Experimentally, Ba2ScTaO6 (Fm-3m) has a band gap of 4.66 eV (powder, diffuse reflectance).
Q: What does HSE03 give for Ba2ScTaO6 [P4/mmm]?
A: The calculated direct gap Eg,dir is 2.305 eV.

Task: estimate the rev-vdW-DF2 result for PtS2 [P-3m1].
Answer: calculated direct gap Eg,dir 0.864 eV

Task: estimate the HSE06@PBE result for Mg2ZnSe2S [Cmc21] (on the lattice of Mg2CdSe2S).
Answer: calculated direct gap Eg,dir 3.099 eV

Task: estimate the HSE06@PBE result for ordered Si0.25Ge0.75O2 [Immm] ((001) in-plane biaxial strain of +1.5%).
Answer: calculated direct gap Eg,dir 3.752 eV